We ran PBEsol on K$_2$SnBr$_4$ in C2/m, #12 and found that its calculated lowest direct band-gap energy E$_{dir}$ is 2.391 eV. When Cu$_2$InGaS$_4$ in I$\bar{4}$, #82 (lattice fixed to that of Cu$_2$InGaSe$_4$) is calculated with r²SCAN0, the calculated lowest direct band-gap energy E$_{dir}$ is 3.559 eV. We ran HSE06 on MgCu$_2$SiSeTe$_3$ in Cm, #8 ((001)-plane biaxial strain: +1.5%) and found that its calculated lowest direct band-gap energy E$_{dir}$ is 1.599 eV, its strain energy E$_s$ is 2.361 meV/atom and its half-trace of the in-plane stress tensor (compression negative) is 0.935 GPa. When Be$_2$Si$_2$N$_3$Sb in C2, #5 is calculated with RS-DDH, the calculated lowest direct band-gap energy E$_{dir}$ is 2.880 eV. We ran HISS on Ba$_3$B$_2$Ti$_3$O$_{12}$ in P$\bar{6}$2m, #189 and found that its calculated lowest direct band-gap energy E$_{dir}$ is 4.970 eV. When Fr$_2$Cs$_3$RbH$_6$ in Cm, #8 is calculated with HSE06, the calculated lowest direct band-gap energy E$_{dir}$ is 3.130 eV. We ran HSE06 on Cs$_2$SCl$_4$IBr in I4mm, #107 and found that its calculated lowest direct band-gap energy E$_{dir}$ is 2.397 eV. We ran PBEsol on Mg$_3$CdS$_4$ in P$\bar{4}$3m, #215 (uniaxial [001] strain of -0.75%) and found that its calculated lowest direct band-gap energy E$_{dir}$ is 2.604 eV. We ran HSE06 on BaAl2S4 in I422 and found that its calculated lowest direct band-gap energy E$_{dir}$ is 4.932 eV. Experimentally, BaAl2S4 (cubic, Pa-3) has a band gap of 4.1 eV. When BaSrSe2O6 in R-3 is calculated with HSE06, the calculated lowest direct band-gap energy E$_{dir}$ is 5.953 eV. When Ca$_3$As$_2$P in P$\bar{6}$2m, #189 (uniaxial [0001] strain of +0.75%) is calculated with r²SCAN (remark: doubtful: the gap is so narrow that the bands may be crossed or inverted), the calculated lowest direct band-gap energy E$_{dir}$ is 1.272 eV. When rock-salt TlCl in Fm-3m is calculated with PBE0, the calculated lowest direct band-gap energy E$_{dir}$ is 3.648 eV. Experimentally, TlCl (Pm-3m) has a smallest direct gap of 3.42 eV. We ran MS1 on CdZnSe2 in Pmc21 and found that its calculated lowest direct band-gap energy E$_{dir}$ is 1.233 eV. As measured, CdZnSe2 (alloy, F-43m) has a band gap of 2.1 eV (experimental value quoted from Adachi's 2009 compilation). We ran HSE06 on MgAg$_2$SiTe$_4$ in I$\bar{4}$, #82 and found that its calculated lowest direct band-gap energy E$_{dir}$ is 1.802 eV, its m$_h$* (harmonic average over directions) is 0.384 mₑ, its Hill shear modulus is 14.65 GPa, its Young's modulus (Voigt–Reuss–Hill average) is 39.26 GPa, its elastic stiffness constant C$_{11}$ is 53.93 GPa and its elastic stiffness constant C$_{12}$ is 33.19 GPa. We ran HSE06 on CaCuAs in P6$_3$/mmc, #194 (remark: doubtful) and found that its calculated lowest direct band-gap energy E$_{dir}$ is 1.370 eV. We ran HSE06 on zinc-blende BeSe in F$\bar{4}$3m, #216 ((110)-plane biaxial strain: -1.6%) and found that its calculated lowest direct band-gap energy E$_{dir}$ is 5.412 eV. Experimentally, unstrained BeSe (zincblende, F-43m) has a smallest direct gap of 5.5 eV (direct gap at zone centre). When Bi$_2$Se$_3$ in R$\bar{3}$c, #167 is calculated with HSE06, the calculated lowest direct band-gap energy E$_{dir}$ is 1.491 eV. Experimentally, Bi2Se3 (tetradymite type, R-3m) has a band gap of 0.28 eV. We ran HSE06 on CaMgSe$_2$ in R$\bar{3}$m, #166 (lattice fixed to that of CaMgS$_2$) and found that its calculated lowest direct band-gap energy E$_{dir}$ is 4.280 eV. We ran AM05 on HfSiC2 in Pmc21 (-2.4% biaxial strain in the (001) plane) (remark: doubtful: the gap is so narrow that the bands may be crossed or inverted) and found that its calculated lowest direct band-gap energy E$_{dir}$ is 0.243 eV. When CsSnH in Ama2, #40 (shear strain of +2.25% between the [010] and [100] directions) is calculated with HSE06, the calculated lowest direct band-gap energy E$_{dir}$ is 1.128 eV, the strain energy E$_s$ is 0.145 meV/atom and the τ$_{shear}$ is 0.060 GPa. When BiSeO in I4/mmm (+2% uniaxial strain along [001], other dimensions held) is calculated with HSE06, the calculated lowest direct band-gap energy E$_{dir}$ is 1.268 eV. When BaTlO$_6$I in P312, #149 is calculated with CAM-B3LYP, the calculated lowest direct band-gap energy E$_{dir}$ is 6.250 eV. We ran r²SCAN on Al4PAs3 in Pmm2 (on the lattice of Ga4PAs3) and found that its calculated lowest direct band-gap energy E$_{dir}$ is 1.764 eV. We ran PBE0-1/3 on BeHg$_2$Zn$_2$Te$_5$ in R3m, #160 and found that its calculated lowest direct band-gap energy E$_{dir}$ is 2.319 eV.